γ-gallium(II) selenide (R3m, #160), -1.5% biaxial strain in the (0001) plane by PBE+D3(BJ) → a 3.717 Å, c 23.98 Å, crystal density 5.164 g/cm³, average nearest-neighbor distance ⟨dNN⟩ 2.451 Å, minimum first-shell coordination distance d_min of Ga 2.441 Å, maximum first-shell bond length around gallium 2.461 Å; vs experiment: unstrained GaSe (hexagonal, P63/mmc): density = 5.03 g/cm³; unstrained GaSe (rhombohedral, 12 atoms per hexagonal cell, R3m): a = 3.75, c = 23.91 Å (Se-rich, 52 to 53.5 at.% Se)
trigonal PbMoCSn (P3m1, #156) by PET-OMat-S (machine-learned potential) → volume per atom 21.6 Å³ per atom
aluminium antimonide, +3% uniaxial strain along [001], other dimensions held by r2SCAN → calculated Eg^dir 1.816 eV; vs experiment: unstrained AlSb (zincblende, F-43m): smallest direct gap = 2.3 eV (0 K, at zone centre)
infinite-layer CaFeO2 (P4/mmm, #123) by MACE-MPA-0 (machine-learned potential) → volume per atom 13.0 Å³ per atom; vs experiment: volume = 12.69 Å³/atom (diffraction)